Computed values

Cd4ZnS4Se (space group R3m) was studied in DFT-PBEsol, where its mean atomic volume equals 24.2 A^3/atom.
Within DFT-r2SCAN, HfSe (space group P63/mmc) is found to have a mean atomic volume of 19.1 A^3/atom.
Pt2PbSrBa2O6 (space group Cm) (biaxial ε∥ = -1.6%, (010) plane) was studied in DFT-HSE06, where its mean atomic volume equals 16.1 A^3/atom.
Within Hartree-Fock, Mg3Cd2S3Se2 (space group R3m) is found to have a mean atomic volume of 26.6 A^3/atom.
In the lab, MgMoN2 (P63/mmc) shows a volume of 9.68 Å³/atom (298 K, diffraction). MgMoN2 (space group P63/mmc) was studied in DFT-HSE06, where its mean atomic volume equals 9.5 A^3/atom.
Within DFT-r2SCAN, Ga2NAs (space group R3m) (P = 3 GPa) is found to have a mean atomic volume of 16.3 A^3/atom.
Within DFT-r2SCAN, CdSr2BaTe4 (space group Cmmm) is found to have a mean atomic volume of 36.7 A^3/atom.
Within MS0, Pt3Cu2 (space group P-3m1) is found to have a mean atomic volume of 13.5 A^3/atom.
Within DFT-r2SCAN, lanthanum copper oxytelluride (space group P4/nmm) is found to have a mean atomic volume of 20.5 A^3/atom.
AuCaRbS2 (space group Cmme) was studied in DFT-r2SCAN, where its mean atomic volume equals 29.8 A^3/atom.
Within PET-OMAD-S (machine-learned potential), Ag2K2SeTe (space group P-6m2) is found to have a mean atomic volume of 28.9 A^3/atom.
GaInAg2SeTe3 (space group P1) (P = 2 GPa) was studied in DFT (LDA), where its mean atomic volume equals 28.4 A^3/atom.
Within DFT-PBEsol, Pd4Ag3 (space group I4/mmm) is found to have a mean atomic volume of 15.4 A^3/atom.
Within DFT-r2SCAN, CaPtSi (space group P4/nmm) is found to have a mean atomic volume of 20.4 A^3/atom.
Y2GaScInN5 (space group Cm) was studied in PET-MAD-S 1.6 (machine-learned potential), where its mean atomic volume equals 15.5 A^3/atom.
Within optB88-vdW, Ti3Te2Se (space group R32) is found to have a mean atomic volume of 20.5 A^3/atom.